First-principles data

HfWO5 (I4mm), on the lattice of TiWO5 / revPBE / calculated E_g^dir 1.598 eV
PtS (P4_2/mmc, no. 131), biaxially strained by +1.5% in the (001) plane, cell otherwise fixed / GW (G0W0 from PBE) / calculated E_g^dir 1.359 eV [expt.: PtS (tetragonal, B17, P42/mmc): band gap = 0.64 eV (polycrystal, thermal gap, p-type)]
alpha-LiGaO2 (R-3m), -1.5% uniaxial strain along [0001] / PBE0@PBE / calculated E_g^dir 6.598 eV [expt.: unstrained LiGaO2 (Pna21): band gap = 5.6 eV (powder, optical band gap)]
TiO2 (Pca21), on the lattice of HfO2 / AM05 / calculated E_g^dir 1.995 eV [expt.: unstrained TiO2 (anatase, I41/amd): smallest direct gap = 3.98 eV (experiment quoted from earlier work)]
cubic PbTiO3 (Pm-3m), started as Pm-3m / PBE / calculated E_g^dir 1.599 eV
InB2N2P (P3m1, no. 156) / LDA / calculated E_g^dir 0.489 eV
CuGaAsBr (I2_12_12_1, no. 24), [100]–[010] shear strain: +3.38% / rSCAN / calculated E_g^dir 0.417 eV
InSb3Se4Te2, two-dimensional structure, lattice fixed to that of BiSb3Se4Te2 / PBE / calculated E_g^dir 0.919 eV
hexagonal CsMgCl3 / LDA / calculated E_g^dir 5.052 eV [expt.: band gap = 8.5 eV]
YSeH (P-6m2, no. 187), +1% equibiaxial strain in (0001) / revPBE / calculated E_g^dir 1.942 eV
scheelite SrWO4, +3.6% [001] uniaxial strain / mBJ / calculated E_g^dir 5.368 eV
Cs2LiIrC6N6 (Fm-3m), +3.6% biaxial strain in the (001) plane, other dimensions held / HSE06@PBE / calculated E_g^dir 6.853 eV